{"formula": "Pb1 S1 Se1 Sn1", "sg": "P2/m, #10", "case": "ε_biax = +1.6% in the (010) plane", "xc": "DFT-PBEsol", "lowest zone-center optical phonon frequency (negative if imaginary) [cm^-1]": -68.73}
{"formula": "Al3GaO6 (aluminum gallium oxide)", "sg": "Pc, #7", "case": "+2% [010] uniaxial strain", "xc": "DFT-r2SCAN", "total energy per atom referenced to zero strain [meV/atom]": 4.103, "stress along the uniaxial loading direction (positive for tension) [GPa]": 7.506}
{"formula": "YScNb2Ge2", "sg": "P4mm", "xc": "optB86b-vdW", "formation energy from the elements [eV/atom]": -0.67}
{"formula": "Cd-Rh-Ni-Pb compound CdRhNiPb", "sg": "F-43m, #216", "xc": "r²SCAN+SOC", "density of electronic states g(E) within roughly 0.2 eV on either side of the Fermi level [states/eV per atom]": 0.783}
{"formula": "NiFeSe2 (nickel iron selenide)", "sg": "P-4m2, #115", "xc": "rVV10", "remark": "not the ground state", "density of electronic states g(E) within roughly 0.2 eV on either side of the Fermi level [states/eV per atom]": 0.863, "Fermi-surface average of v_F [10⁵ m/s]": 2.353, "spin polarization near the Fermi level [%]": 56.57, "isotropic shear modulus μ (Hill approximation) [GPa]": 19.86, "Hill-averaged Young's modulus [GPa]": 50.45, "elastic constant C11 [GPa]": 88.98}
{"formula": "BaCaAs2 (barium calcium arsenide)", "sg": "P-6m2, #187", "xc": "optB88-vdW", "volume [Å3/atom]": 31.6}
{"formula": "Ba2NbSnO6", "sg": "Fm-3m", "xc": "DFT-PBEsol", "density of electronic states g(E) within roughly 0.2 eV on either side of the Fermi level [states/eV per atom]": 0.184, "isotropic shear modulus μ (Hill approximation) [GPa]": 63.99, "Hill-averaged Young's modulus [GPa]": 166.2, "elastic constant C11 [GPa]": 250.3, "elastic constant C12 [GPa]": 80.96, "elastic constant C44 [GPa]": 53.00}
{"formula": "YNbO4 (yttrium niobium oxide)", "sg": "F-43m, #216", "xc": "DFT-PBEsol", "average electron effective mass [m0]": 1.02}
{"formula": "C2 Hg1 N2", "sg": "I-42d, #122", "case": "under 1 GPa", "xc": "PET-OMAD-S+D3(BJ) (machine-learned potential)", "remark": "without LO-TO splitting", "highest-frequency Γ mode without LO–TO splitting [cm^-1]": 2235, "expt.": "C2 Hg1 N2 (I-42d) at ambient pressure: highest zone-centre phonon 2194 cm⁻¹ (infrared spectroscopy)"}
{"formula": "Ge1 Hf1 O8 Si2", "sg": "Cmmm, #65", "xc": "DFT-r2SCAN", "ρ [g cm⁻³]": 6.463, "mean nearest-neighbour distance [angstrom]": 1.823, "lattice parameter a [angstrom]": 6.150, "lattice constant b [angstrom]": 6.327, "c-axis length [angstrom]": 5.748, "⟨d_NN⟩ (Si site, 6-fold coordination) [angstrom]": 1.818}
{"formula": "Cu1 Fr5 O2 Te1", "sg": "P4/mmm, #123", "case": "ε_biax = -1% in the (110) plane", "xc": "DFT-PBEsol", "total energy per atom referenced to zero strain [meV/atom]": 0.795, "⟨σ_∥⟩ (tension positive) [GPa]": -0.334}
{"formula": "LaMn2Ga2", "sg": "I4/mmm", "xc": "WC", "remark": "not the ground state; doubtful: it includes the strain energy of another functional's geometry", "formation energy from the elements [eV/atom]": -0.11}
{"formula": "chalcopyrite ZnGeP2", "sg": "I-42d, #122", "xc": "rev-vdW-DF2+U", "volume [Å3/atom]": 20.2, "expt.": "volume 20.05 Å³/atom (diffraction)"}
{"formula": "NiRe2O8 (nickel rhenium oxide)", "sg": "P-3m1, #164", "xc": "r²SCAN+rVV10", "volume [Å3/atom]": 15.0}
{"formula": "Ca-Cu-Sn compound CaCu2Sn2", "sg": "C2/m, #12", "xc": "DFT (LDA)", "formation energy from the elements [eV/atom]": -0.33}
{"formula": "rhombohedral LaFeO3", "case": "-3% [0001] uniaxial strain", "xc": "DFT-r2SCAN", "mean transverse strain ε_trans [%]": 0.652}